TaFeSb [P6$_{3}$mc], lattice parameters set to ZrFeSb values | HSE06 | computed VBM–CBM gap 0.35 eV [lab value: unstrained TaFeSb (F-43m): band gap = 0.53 eV (room-temperature FTIR reflectance)]
Ga$_{2}$TeSe [P6$_{3}$mc] | HSE06+D3 | computed VBM–CBM gap 1.32 eV [lab value: GaTe0.5Se0.5 (alloy, monoclinic, C2/m): band gap = 1.8 eV (nanostructure, photoluminescence)]